- Hg3ZnTe4 (space group Pm): PET-MAD-S 1.6+D3(BJ) (machine-learned potential) (remark: without LO-TO splitting) highest phonon wavenumber at q = 0 (without LO–TO splitting) 177 cm⁻¹
- Ti<sub>6</sub>Nb<sub>3</sub>NiPd<sub>2</sub> intermetallic (space group Cmmm, #65): DFT-PBEsol (remark: without LO-TO splitting) highest phonon wavenumber at q = 0 (without LO–TO splitting) 272 cm⁻¹
- NaAgCdGeSe<sub>4</sub> (space group I-4, #82), +0.5% uniaxial strain along [100]: PET-MAD-S 1.6 (machine-learned potential) (remark: without LO-TO splitting) highest phonon wavenumber at q = 0 (without LO–TO splitting) 265 cm⁻¹
- HfRuNiAl intermetallic (space group F-43m, #216): PET-OMat-S (machine-learned potential) (remark: without LO-TO splitting) highest phonon wavenumber at q = 0 (without LO–TO splitting) 271 cm⁻¹
- Sn<sub>2</sub>Si<sub>3</sub>Ge<sub>5</sub> (space group R3m, #160), +2.25% shear strain between [0001] and [1-100]: PET-OMAD-S (machine-learned potential) (remark: without LO-TO splitting) highest phonon wavenumber at q = 0 (without LO–TO splitting) 378 cm⁻¹
- yttrium hafnium zirconium nitride (Y<sub>4</sub>HfZrN<sub>6</sub>) (space group C2/m, #12), -3.6% biaxial strain in the (001) plane: DFT (r2SCAN) (remark: without LO-TO splitting) highest phonon wavenumber at q = 0 (without LO–TO splitting) 610 cm⁻¹
- Zr4NiPd (space group I422): EAM (force field) (remark: without LO-TO splitting) highest phonon wavenumber at q = 0 (without LO–TO splitting) 253 cm⁻¹
- gallium niobate (space group F-43m, #216): DFT (r2SCAN) (remark: without LO-TO splitting) highest phonon wavenumber at q = 0 (without LO–TO splitting) 1031 cm⁻¹
- tetragonal strontium titanate (space group I4/mcm, #140), +3.6% shear strain between [110] and [001]: rigid-ion Morse (force field) (remark: doubtful; without LO-TO splitting) highest phonon wavenumber at q = 0 (without LO–TO splitting) 860 cm⁻¹; vs measured: unstrained SrTiO3 (cubic perovskite, Pm-3m): highest zone-centre phonon = 546.1 cm⁻¹ (single crystal, 300 K, FTIR reflectivity)
- ScZrNi<sub>2</sub> intermetallic (space group Fm-3m, #225): DFT (r2SCAN) (remark: without LO-TO splitting) highest phonon wavenumber at q = 0 (without LO–TO splitting) 242 cm⁻¹
- open-framework silicon (Si24), +0.8% uniaxial strain along [010]: hybrid DFT (HSE06) (remark: without LO-TO splitting) highest phonon wavenumber at q = 0 (without LO–TO splitting) 539 cm⁻¹; vs measured: unstrained Si (diamond, Fd-3m): highest zone-centre phonon = 15.56 THz (Raman spectroscopy)
- Al<sub>4</sub>Te<sub>3</sub>SeAt<sub>4</sub> (space group P1, #1), at 2 GPa: HSE06+D3 (remark: without LO-TO splitting) highest phonon wavenumber at q = 0 (without LO–TO splitting) 404 cm⁻¹
- NaMgAsO<sub>4</sub> (space group I-4, #82), at 20 GPa: DFT-PBEsol (remark: without LO-TO splitting) highest phonon wavenumber at q = 0 (without LO–TO splitting) 868 cm⁻¹
- potassium lithium magnesium arsenide (KLiMg<sub>2</sub>As<sub>2</sub>) (space group P4mm, #99): DFT-PBEsol (remark: without LO-TO splitting) highest phonon wavenumber at q = 0 (without LO–TO splitting) 317 cm⁻¹
- IrIn6 (space group P4/mmm), -3% biaxial strain in the (001) plane: DFT (r2SCAN) (remark: without LO-TO splitting) highest phonon wavenumber at q = 0 (without LO–TO splitting) 168 cm⁻¹
- Ba<sub>4</sub>SbTe<sub>2</sub>I (space group I4/mmm, #139): DFT (r2SCAN) (remark: without LO-TO splitting) highest phonon wavenumber at q = 0 (without LO–TO splitting) 122 cm⁻¹
- Cr3Si-type V<sub>3</sub>Pt, +1.6% biaxial strain in the (001) plane: MEAM (force field) (remark: without LO-TO splitting) highest phonon wavenumber at q = 0 (without LO–TO splitting) 263 cm⁻¹
- LaNiAs (space group I41md): DFT (r2SCAN) (remark: without LO-TO splitting) highest phonon wavenumber at q = 0 (without LO–TO splitting) 240 cm⁻¹
- Ga2AlAsP4 (space group Amm2): DFT-PBEsol (remark: without LO-TO splitting) highest phonon wavenumber at q = 0 (without LO–TO splitting) 448 cm⁻¹
- EuCa<sub>2</sub>Zn<sub>2</sub> intermetallic (space group Cmmm, #65): DFT (r2SCAN) (remark: without LO-TO splitting) highest phonon wavenumber at q = 0 (without LO–TO splitting) 175 cm⁻¹
- tungsten diphosphide (space group C2/m, #12), -3% biaxial strain in the (100) plane: DFT (r2SCAN) (remark: without LO-TO splitting) highest phonon wavenumber at q = 0 (without LO–TO splitting) 486 cm⁻¹; vs measured: unstrained WP2 (C2/m): highest zone-centre phonon = 508 cm⁻¹ (single crystal, Raman scattering)
- Au<sub>2</sub>HgSiS<sub>2</sub>Se<sub>2</sub> (space group C2, #5), on the lattice of Ag2HgSiS2Se2: DFT-PBEsol (remark: without LO-TO splitting) highest phonon wavenumber at q = 0 (without LO–TO splitting) 464 cm⁻¹
- Cu3Au-type ZrPt<sub>3</sub>: DFT-PBEsol (remark: without LO-TO splitting) highest phonon wavenumber at q = 0 (without LO–TO splitting) 177 cm⁻¹
- silver thiophosphate (space group P-43m, #215): DFT-PBEsol (remark: without LO-TO splitting) highest phonon wavenumber at q = 0 (without LO–TO splitting) 463 cm⁻¹